Calculated properties

- CoTa2O6 (P42/mnm), ferromagnetic (001) planes stacked antiferromagnetically: r²SCAN volume per atom 11.4 A^3/atom; vs experiment: CoTa2O6 (P42/mnm): volume = 11.43 Å³/atom (diffraction)
- ScAlN2 (Pna21), ε_biax = -2.25% in the (100) plane: GGA-PBEsol lattice parameter a 5.963 angstrom, length of lattice vector b 6.695 angstrom, mass density 3.553 g/cm3, average nearest-neighbour interatomic distance 1.921 angstrom, shortest center-to-vertex distance in the N coordination polyhedron 1.861 angstrom, distance from N to its farthest first-shell neighbor 2.169 angstrom
- ZnS (P63mc), P63mc starting geometry (form 1): r²SCAN volume per atom 19.6 A^3/atom; vs experiment: volume = 19.78 Å³/atom (16-layer polytype, diffraction)
- WSSe (R3m): optB88-vdW formation energy -0.78 eV per atom
- Ge3Si (P3m1), uniaxially strained by +3.6% along [11-20]: PET-OMAD-S (machine-learned potential) strain energy Es 9.139 meV atom⁻¹, uniaxial stress σ (positive in tension) 3.574 GPa
- Mg4SSeTe2 (Pm): PBE0@PBE calculated bandgap 3.37 eV
- IrCu2Al (Cmmm): GGA-PBE volume per atom 13.4 A^3/atom
- Ge5SiN8 (I-4), ε_biax = +1.2% in the (001) plane: GGA-PBEsol strain energy Es 2.522 meV atom⁻¹, average in-plane normal stress (+ tensile, − compressive) 3.225 GPa